We ran DFT (PBEsol) on B1 AgCl and found that its heat of formation is -0.42 eV atom⁻¹. Experiment gives AgCl (Fm-3m) a formation enthalpy of -127.07 kJ/mol (298.15 K).
We ran BLYP+D3 on ordered Ga$_{0.2}$Al$_{0.8}$P in I$\bar{4}$m2 (remark: doubtful: it includes the strain energy of another functional's geometry) and found that its heat of formation is -0.83 eV atom⁻¹.
We ran SevenNet-l3i5 (machine-learned potential) on ordered Ta$_{0.5}$Nb$_{0.5}$C in R$\bar{3}$m and found that its heat of formation is -0.58 eV atom⁻¹.
We ran vdW-DF-C09 on TiTaO$_4$ in Cmmm (remark: doubtful: it includes the strain energy of another functional's geometry) and found that its heat of formation is -3.13 eV atom⁻¹.
We ran DFT (PBEsol) on marcasite-type RuSb2 in Pnnm and found that its heat of formation is -0.26 eV atom⁻¹. In the lab, RuSb2 (Pnnm) shows a formation enthalpy of -50.39 kJ/mol (powder, high-temperature direct synthesis calorimetry).
When BiNa in P4/mmm is calculated with SevenNet-l3i5 (machine-learned potential), the heat of formation is -0.31 eV atom⁻¹. Experimentally, it has a formation enthalpy of -15.6 kcal/mol (298 K).
When a 2D slab of ordered HfSnSe$_{1.5}$S$_{0.5}$Te$_2$ is calculated with DFT (PBEsol), the heat of formation is -0.59 eV atom⁻¹.
We ran DFT-LDA on GeSb2Te4 in R3m (remark: doubtful: it includes the strain energy of another functional's geometry) and found that its heat of formation is -0.08 eV atom⁻¹. When GeSb2Te4 (phase not stated) is measured, the formation enthalpy is -92 kJ/mol.
When TiSnS4 in Cm is calculated with PBE+D3(BJ), the heat of formation is -0.88 eV atom⁻¹.
We ran DFT (PBE) on ZrO$_2$ in P4$_2$/nmc and found that its heat of formation is -3.47 eV atom⁻¹. In experiments on ZrO2 (baddeleyite, P21/c), the formation enthalpy is -258.2 kcal/mol, or -3.732 eV/atom.
When InLiF$_4$ in Pbcn is calculated with DFT (PBEsol), the heat of formation is -2.68 eV atom⁻¹.
When HfZrGeSiO8 in I-4 is calculated with DFT (PBE) (remark: doubtful: it includes the strain energy of another functional's geometry), the heat of formation is -2.77 eV atom⁻¹.
When WC-type TaN is calculated with DFT (PBE) (remark: doubtful: it includes the strain energy of another functional's geometry), the heat of formation is -1.12 eV atom⁻¹. In the lab, TaN (phase not stated) shows a formation enthalpy of -58.2 kcal/mol (298 K).
When ordered Ge$_{0.5}$Si$_{0.5}$O$_2$ in Cmmm is calculated with DFT (PBEsol), the heat of formation is -2.26 eV atom⁻¹.
We ran DFT (PBEsol) on NaLiCO3 in C2/m (remark: doubtful: it includes the strain energy of another functional's geometry) and found that its heat of formation is -1.77 eV atom⁻¹.
When ordered In$_{0.5}$Ga$_{0.5}$AlO$_3$ in Cm is calculated with MACE-MPA-0+D3(BJ) (machine-learned potential), the heat of formation is -2.53 eV atom⁻¹.
When 2H beta-GaSe is calculated with DFT-LDA (remark: doubtful: it includes the strain energy of another functional's geometry), the heat of formation is -0.53 eV atom⁻¹. In experiments on GaSe (phase not stated), the formation enthalpy is -145 kJ/mol (single crystal, 298.15 K, combustion and synthesis calorimetry).
We ran DFT-LDA on NbZrHfN$_3$ in P3m1 (remark: doubtful: it includes the strain energy of another functional's geometry) and found that its heat of formation is -2.15 eV atom⁻¹.
We ran DFT (PBEsol) on Sn3Ge3C2 in R3m and found that its heat of formation is 0.62 eV atom⁻¹.
We ran DFT (PBEsol) on ferroelectric LiTaO3 in R3c (remark: doubtful: it includes the strain energy of another functional's geometry) and found that its heat of formation is -2.73 eV atom⁻¹. Experiment gives it a formation enthalpy of -1416 kJ/mol (rhombohedral, powder, 298 K, oxide melt solution calorimetry with thermochemical cycle).
When orthorhombic BaSi$_2$ in Pnma is calculated with DFT-LDA (remark: doubtful: it includes the strain energy of another functional's geometry), the heat of formation is -0.37 eV atom⁻¹. When it is measured, the formation enthalpy is -140 kJ/mol, or -0.484 eV/atom (powder, Knudsen effusion vapour pressures).
We ran rev-vdW-DF2 on ordered W$_{0.5}$Mo$_{0.5}$Se$_{0.5}$Te$_{1.5}$ in Imm2 and found that its heat of formation is -0.25 eV atom⁻¹.
When WCaO$_4$ in I4$_1$/a is calculated with DFT (PBEsol) (remark: doubtful: it includes the strain energy of another functional's geometry), the heat of formation is -2.68 eV atom⁻¹. In the lab, WCaO4 (I41/a) shows a formation enthalpy of -1645 kJ/mol (298 K, Barin's thermochemical tables).
We ran DFT (PBE) on hexagonal BiNa$_3$ in P6$_3$/mmc (remark: doubtful: it includes the strain energy of another functional's geometry) and found that its heat of formation is -0.39 eV atom⁻¹. In the lab, it shows a formation enthalpy of -45.5 kcal/mol (hexagonal, 298 K).
We ran r2SCAN+rVV10 on Ga$_6$TeSe$_3$S$_2$ in Cm (remark: doubtful: it includes the strain energy of another functional's geometry) and found that its heat of formation is -0.66 eV atom⁻¹.
When RbKH2In2B2P4O18 in P1 is calculated with SevenNet-l3i5 (machine-learned potential), the heat of formation is -2.11 eV atom⁻¹.
When ordered MgSn$_{0.5}$Ge$_{0.5}$N$_2$ in Pc is calculated with PET-OMat-S+D3(BJ) (machine-learned potential), the heat of formation is -0.59 eV atom⁻¹.
When ordered AgTiSi$_{0.5}$Ge$_{0.5}$ in Pmn2$_1$ is calculated with DFT (PBEsol), the heat of formation is -0.32 eV atom⁻¹.
We ran r2SCAN meta-GGA on Ga3P2As in I-4m2 (remark: doubtful: it includes the strain energy of another functional's geometry) and found that its heat of formation is -0.47 eV atom⁻¹.
When AgIr3 in Pm-3m is calculated with PET-OMat-S (machine-learned potential), the heat of formation is 0.46 eV atom⁻¹.
We ran DFT (PBE) on calcite CaCO$_3$ and found that its heat of formation is -2.31 eV atom⁻¹. In experiments on CaCO3 (R-3c), the formation enthalpy is -1207.6 kJ/mol, or -2.5032 eV/atom (298 K).
We ran r2SCAN meta-GGA on ordered Ba$_{0.5}$Sr$_{0.5}$O in P4/mmm (remark: doubtful: it includes the strain energy of another functional's geometry) and found that its heat of formation is -2.81 eV atom⁻¹.